B3LYP gives SrZnYTaO6 [F-43m] a calculated smallest direct gap of 4.807 eV. HLE17 predicts that Cd4S2SeTe [P-4m2] has a calculated smallest direct gap of 1.349 eV. Measurements on unstrained ZnO (wurtzite, P63mc) find a band gap of 3.2 eV. DFT (LDA) gives ZnO [P3m1] (+2.4% uniaxial strain along [11-20]) a calculated smallest direct gap of 0.828 eV. revPBE0 predicts that rhombohedral NiPbBr6 [R-3] has a calculated smallest direct gap of 1.575 eV. revPBE0 predicts that orthorhombic KNbO3 (remark: doubtful: a reported test of magnetic order or of stability may not show what is said of it) has a calculated smallest direct gap of 5.309 eV. DD-r²SCANH gives rhombohedral Y3ScO6 [R-3] a calculated smallest direct gap of 7.160 eV. M06-2X gives orthorhombic Ag3AsS4 [Pmn21] (under biaxial strain of +2% in the (100) plane) a calculated smallest direct gap of 4.389 eV. HSE06+D3(BJ) predicts that trigonal ZrTi2Se6 [P-31m] (remark: doubtful) has a calculated smallest direct gap of 0.993 eV. ωB97X predicts that tetragonal Ti2SiGeO8 [I-4m2] has a calculated smallest direct gap of 9.582 eV and a median energy of the optical transitions of 13.75 eV. DFT (LDA) predicts that C5H13O3P [P21/c] (at 1 GPa) has a calculated smallest direct gap of 5.068 eV. Experimentally, Si0.2Ge0.8 (hexagonal (lonsdaleite, 2H) random alloy, P63/mmc) has a band gap of 0.57 eV (nanostructure, 4 K, photoluminescence). hybrid DFT (HSE06) gives rhombohedral ordered Si0.2Ge0.8 [R-3m] a calculated smallest direct gap of 0.982 eV. rVV10 predicts that orthorhombic C2H6IAs [Pbca] (keeping the C2H6ISb lattice) has a calculated smallest direct gap of 2.647 eV. r²SCANh predicts that monoclinic PbBiSbTe4 [P21/m] has a calculated smallest direct gap of 1.000 eV. Experimentally, unstrained SiC (cubic, F-43m) has a smallest direct gap of 6.0 eV (300 K). hybrid DFT (HSE06) predicts that 8H-SiC [P63mc] (+3.6% shear deformation between [11-20] and [1-100]) has a calculated smallest direct gap of 3.761 eV, a median energy of the optical transitions of 8.875 eV, an energy relative to the unstrained cell of 8.520 meV/atom and a shear stress of 7.382 GPa. hybrid DFT (HSE06) gives tetragonal Sc4In3N7 [I4/mmm] (under biaxial strain of +1% in the (001) plane) a calculated smallest direct gap of 1.689 eV. hybrid DFT (HSE06) gives rhombohedral MgCdSeTe [R3m] a calculated smallest direct gap of 1.807 eV. DD-PBE0 gives monoclinic PtS2O8 [C2/m] a calculated smallest direct gap of 4.637 eV and a median energy of the optical transitions of 11.59 eV. DFT (r2SCAN) gives rhombohedral Rh4Sb4SeS3 [R3] a calculated smallest direct gap of 1.324 eV. In the lab, LaHfNO2 (Pnma) shows a band gap of 3.35 eV. DFT (LDA) gives orthorhombic LaHfNO2 [Pmma] a calculated smallest direct gap of 1.269 eV. GLLB-SC gives orthorhombic CaPb2Te3 [Immm] a calculated smallest direct gap of 2.302 eV. GW (G₀W₀@HSE06) gives monoclinic AlNbO4 (-0.75% [010] uniaxial strain) a calculated smallest direct gap of 6.519 eV. When Y2S3 (monoclinic, P21/m) is measured, the band gap is 2.58 eV. DFT (r2SCAN) gives Y2S3 [Fddd] a calculated smallest direct gap of 2.260 eV. HSE06+D3(BJ) predicts that monoclinic LiH2I [P21/m] (biaxially strained by +1.5% in the (001) plane, cell otherwise fixed) has a calculated smallest direct gap of 5.861 eV. hybrid DFT (HSE06) gives monoclinic Ag2ZnGeSe2Te2 [C2] (keeping the Ag2ZnSiSe2Te2 lattice) a calculated smallest direct gap of 0.646 eV.